Computed values

- hcp Ag: SCAN lowest zone-centre optic mode frequency (negative when imaginary) 69.61 1/cm
- Cd4HgSe5 (P3m1), +2.4% biaxial strain in the (0001) plane: r2SCAN lattice strain perpendicular to the (0001) planes -2.164 %
- WMoO5 (Amm2): PBEsol mean density of states in a window of roughly ±0.2 eV centred on E_F 0.303 states/eV per atom
- MoSnS4, two-dimensional (2D) nanosheet: PBEsol mean density of states in a window of roughly ±0.2 eV centred on E_F 0.400 states/eV per atom
- LiCoP2O7 (P1): PBE+U formation energy from the elements -2.37 eV per atom
- Ga2S3 (Cc), on the lattice of Ga2Se3: PBE (remark: doubtful) calculated energy gap 1.45 eV; vs experiment: unstrained Ga2S3 (α): band gap 3.42 eV (77 K, transmission and reflectivity)
- L21 MnPd2Sb: PBE mean density of states in a window of roughly ±0.2 eV centred on E_F 0.421 states/eV per atom, avg. Fermi velocity v_F 5.556 10⁵ m/s, spin polarization ratio near the Fermi energy -17.58 %, largest on-site spin moment 3.989 Bohr magnetons, free-carrier plasma energy averaged over all directions 4.943 eV, mean ρ_0 × λ over crystal directions 14.14 10⁻¹⁶ Ω m²; vs experiment: ordered moment 4.4 μB (for Mn, magnetic and neutron diffraction study)
- C, sheet, +2.4% biaxial strain in its plane: PBE lowest zone-centre optic mode frequency (negative when imaginary) 873.5 1/cm
- Ba2PbSnO6 (C2/m): MACE-MPA-0 (machine-learned potential) volume 15.5 Å^3/atom
- HfO2 (P42/nmc): SevenNet-0 (machine-learned potential) volume 11.3 Å^3/atom; vs experiment: HfO2 (P21/c): volume 11.53 Å³/atom (diffraction)
- rhombohedral Sb (R-3m), -1% biaxial strain in the (10-10) plane: vdW-DF-C09 volume 30.5 Å^3/atom; vs experiment: unstrained Sb (R-3m): volume 29.99 Å³/atom (78 K, diffraction)
- TiVO4 (I-4m2), started as Imm2: PBEsol total magnetic moment per atom 0.16 μB per atom